Within PET-OMat-S (machine-learned potential), WFeIrRh (I-4m2) is found to have an atomic volume of 14 Å³/atom.
Mg2Hg2SeS3 (Pm) was studied in HSE06, where its atomic volume equals 25 Å³/atom.
Within SevenNet-0 (machine-learned potential), VCrNi8 (P4/m) ((001) in-plane biaxial strain of +1.2%) is found to have an atomic volume of 11 Å³/atom.
Within PET-OMAD-S (machine-learned potential), LaZnSi (P-6m2) is found to have an atomic volume of 22 Å³/atom.
CoNiB2 (Amm2) (at 8 gigapascals) was studied in BEEF-vdW, where its atomic volume equals 8 Å³/atom.
Within PET-OMat-S+D3(BJ) (machine-learned potential), MgTiRhTl (F-43m) is found to have an atomic volume of 17 Å³/atom.
ordered Ge0.6Si0.4 (R-3m) ((0001) in-plane biaxial strain of +4.5%) was studied in HSE06, where its atomic volume equals 23 Å³/atom.
Within r²SCAN, CdHgSeTe (R3m) ((0001) in-plane biaxial strain of +1%) is found to have an atomic volume of 33 Å³/atom.
Within GGA-PBEsol, CsPbI3 (I4/mcm) is found to have an atomic volume of 47 Å³/atom. As measured, CsPbI3 (Pnma) has a volume of 44.39 Å³/atom (293 K, diffraction).
Within PET-OMAD-S (machine-learned potential), rutile GeO2 (P42/mnm) (-0.75% biaxial strain in the (110) plane) is found to have an atomic volume of 9 Å³/atom. When unstrained GeO2 (P42/mnm) is measured, the volume is 9.21 Å³/atom (diffraction).
ScInPbCl6 (P312) was studied in GGA-PBEsol, where its atomic volume equals 31 Å³/atom.
Within optPBE-vdW, NbWRu6Si4 (I4/mmm) is found to have an atomic volume of 14 Å³/atom.
K3ScCl6 (R-3) (+0.8% axial strain in the [0001] direction) was studied in HSE12, where its atomic volume equals 31 Å³/atom.
Within r²SCAN, Sr2ScNbO6 (Fm-3m) is found to have an atomic volume of 13 Å³/atom.
Within vdW-DF2, Li4CaN2 (I41/amd) is found to have an atomic volume of 13 Å³/atom.
Within vdW-DF3-opt1, CaPtAs2O8 (C2/m) is found to have an atomic volume of 13 Å³/atom.
Sr3Ti2SnO9 (P-3m1) was studied in MACE-MPA-0 (machine-learned potential), where its atomic volume equals 13 Å³/atom.
Within HSE06+D3, GaBrI2 (P-1) is found to have an atomic volume of 43 Å³/atom.
Within PBEsol+U, MgV2O6 (C2/m) is found to have an atomic volume of 13 Å³/atom. Measurements on it find a volume of 11.28 Å³/atom (diffraction).
LiNbSe3 (R3c) was studied in MACE-MPA-0 (machine-learned potential), where its atomic volume equals 23 Å³/atom.
PbSnS2 (Cm) was studied in r2SCAN+rVV10, where its atomic volume equals 26 Å³/atom.
Within GGA-PBEsol, Ag2Al (P-62m) is found to have an atomic volume of 16 Å³/atom.
ScZnRhO4 (Imma) was studied in AM05, where its atomic volume equals 11 Å³/atom.
Na2ZnOTe (P4/mmm) was studied in GGA-PBEsol, where its atomic volume equals 18 Å³/atom.
CaAl2S4 (I422) was studied in PET-OMat-S (machine-learned potential), where its atomic volume equals 22 Å³/atom.
Ta2Nb7 (C2/m) ((100) in-plane biaxial strain of -1%) was studied in HSE12s, where its atomic volume equals 18 Å³/atom.
SrAgZnGa2 (I-4m2) was studied in HSE06, where its atomic volume equals 22 Å³/atom.
Within MACE-MPA-0+D3(BJ) (machine-learned potential), BaPbHfZrO6 (Cm) is found to have an atomic volume of 15 Å³/atom.
Al3PAsSb (C222) (-2% axial strain in the [010] direction) was studied in PET-OMat-S (machine-learned potential), where its atomic volume equals 24 Å³/atom.
Within r²SCAN, Cd5HgSe2Te4 (C2) is found to have an atomic volume of 33 Å³/atom.
Within LDA, ScInN2 (R3m) (-0.5% biaxial strain in the (0001) plane) is found to have an atomic volume of 14 Å³/atom.
MgSe (P3m1) was studied in PET-MAD-S 1.6 (machine-learned potential), where its atomic volume equals 26 Å³/atom.